Simulation summary

| compound | space group | case | expt. | functional | result |
|---|---|---|---|---|---|
| cubic barium zirconate | - | - | smallest direct gap = 4.89 eV (cubic perovskite, UV-visible transmittance) | WC | calculated minimum direct band gap 3.353 eV |
| SnS | P3m1 | +1.5% biaxial strain in the (0001) plane | unstrained SnS (phase not stated): band gap = 1.1 eV (indirect, bulk) | r2SCAN+rVV10 | calculated energy gap 0.32 eV |